Compound	Space group	Functional	Remark	Formation energy [eV/atom]	experiment
LiScSTe	Cc, monoclinic	r²SCAN	-	-1.52	-
SrPdIn	C2/m	AM05	doubtful: it includes the strain energy of another functional's geometry	-0.57	-
ZrV3B4	Pmm2, orthorhombic	PET-OMat-S (machine-learned potential)	-	-0.73	-
CaNbO3	I4/mcm, tetragonal	GGA-PBEsol	-	-2.89	-
Zr2AuAg	P4/mmm, tetragonal	PET-OMat-S (machine-learned potential)	-	-0.27	-
Ca3Mn2O5	Immm, orthorhombic	r2SCAN+rVV10	-	-2.72	-
VGaO2	R-3m, rhombohedral	RPA@r2SCAN	doubtful: the cells may be in different spin or electronic states, so their differences needn't come from the stated change	-1.83	-
ordered Cd0.75Hg0.25Se0.25Te0.75	Amm2, orthorhombic	PET-MAD-S 1.6 (machine-learned potential)	-	-0.37	-
GaB3N4	Cm, monoclinic	RPA@r2SCAN	-	-0.79	-
ZrNb3C2N2	Pmmm, orthorhombic	HSE	doubtful: it includes the strain energy of another functional's geometry	-1.04	-
LiMoOsGa	F-43m, cubic	HSE	-	-0.25	-
Lu3TaO7	C222_1, orthorhombic	r²SCAN	-	-3.67	-
CsAuHgTe2	Cmme, orthorhombic	HSE	-	-0.58	-
Mg2ZnAs2	P3m1, trigonal	GGA-PBEsol	-	-0.46	-
LaYHgZn	F-43m, cubic	r²SCAN	-	-0.44	-
ordered Ga0.75Al0.25N	R3m, rhombohedral	HSE	-	-0.78	-
Ba2SiS4	P21/m	HSE	-	-1.82	-
ordered Cd0.5Hg0.5Se0.75Te0.25	Pm, monoclinic	PET-MAD-S 1.6 (machine-learned potential)	-	-0.48	-
NbMn4Pb	F-43m, cubic	r²SCAN	-	0.17	-
GaSb3SeTe5	Pm, monoclinic	PET-OMat-S+D3(BJ) (machine-learned potential)	-	-0.17	-
PdCu	R-3m, rhombohedral	RPA@r2SCAN	-	-0.13	PdCu (Pm-3m): formation enthalpy -25.3 kJ/mol
SrCaAg2Cu2Si4	C222	mBEEF	-	-0.27	-
BaRu2BP	I4mm	vdW-DF	-	-0.68	-
Pd2InHf	P4/mmm	RPA@r2SCAN	-	-0.69	-
Cu3AlS4	I-42m, tetragonal	LDA	doubtful: it includes the strain energy of another functional's geometry	-0.61	-
Hf2PtPd	Amm2	vdW-DF2	-	-0.88	-
Zr6InGa2N3	C2/m	MACE-MPA-0 (machine-learned potential)	-	-1.11	-
MgCu2GeTe3Se	Cm, monoclinic	r²SCAN	-	-0.39	-
LuSeF	Cmcm, orthorhombic	PET-MAD-S 1.6 (machine-learned potential)	-	-3.11	-
ZnAlNO	Pca21	GGA-PBEsol	-	-1.52	-
TiNbSi3C5	P3m1, trigonal	GGA-PBEsol	-	-0.01	-
AlNb2MoW2	C2/m	HSE	-	0.01	-